## Na2TlYCl6 in R-3
r2SCAN+rVV10 results
calculated smallest direct gap: 4.84 eV
calculated band-gap energy (incl. SOC): 4.45 eV

## C17H17NO2S in P21
r2SCAN+rVV10 results
calculated smallest direct gap: 3.44 eV

## Rb3Ac2USe6 in C2/m
r2SCAN+rVV10 results
effective valence band density of states (300 K): 1.4e+21 per cm³
energy separation to the next valence band of the same spin: 0.00 eV
ΔE to VB top of opposite spin: 2.24 eV

## Ca2FeN2 in Pnma
hybrid DFT (HSE06) results
calculated band gap Eg: 1.65 eV

## HfNb6Mo2 in C2/m
DFT (r2SCAN) results
magnitude of e²qQ/h at the Mo site: 1.29 MHz
highest NQR transition frequency for Mo: 0.387 MHz

## K3NaCe2S6 in C2/m
r2SCAN+rVV10 results
principal component of the electric field gradient at the sodium site: 0.39 ×10²¹ V/m²
(Vxx − Vyy)/Vzz at the Na site: 0.24
magnitude of e²qQ/h at the Na site: 0.986 MHz
highest NQR transition frequency for Na: 0.498 MHz
principal component of the electric field gradient at the cerium site: 4.87 ×10²¹ V/m²
(Vxx − Vyy)/Vzz at the Ce site: 0.11

## Cr2Rh3Ir4 in C2/m
DFT (r2SCAN) results
principal component of the electric field gradient at the chromium site: -1.07 ×10²¹ V/m²
(Vxx − Vyy)/Vzz at the Cr site: 0.47
magnitude of e²qQ/h at the Cr site: 3.86 MHz
highest NQR transition frequency for Cr: 2.00 MHz

## Au6InSn in P4/mmm
DFT (r2SCAN) results
absorption cross section per particle volume (C_abs/V) for a small sphere immersed in water, 400 to 700 nm: 22 μm²/μm³
absorption cross section per particle volume (C_abs/V) for a small sphere immersed in water, 700 to 1350 nm: 2.2 μm²/μm³

## LaCrO3 in Pnma
r2SCAN+U results
modulus of rigidity: 98.8 GPa
Young's modulus: 252 GPa
transverse contraction ratio: 0.27
mass density: 6.73 g/cm^3
B: 184 GPa
A^U: 0.08
experimental value: density 6.74 g/cm³ (perovskite), bulk modulus 188 GPa (high-pressure neutron powder diffraction at room temperature)

## CaLaAuSn in F-43m
hybrid DFT (HSE06) results
calculated band gap Eg: 0.00 eV

## RhPd2Bi in P4/mmm
hybrid DFT (HSE06) results
calculated band-gap energy (incl. SOC): 0.00 eV

## Tl6TeO12 in R-3
r2SCAN+SOC results
hole-band spin splitting: 0.00 meV
valence-band spin-splitting constant: 0.00 eV Å
conduction-band spin splitting: 0.00 meV
spin-splitting coefficient α for conduction electrons: 0.00 eV Å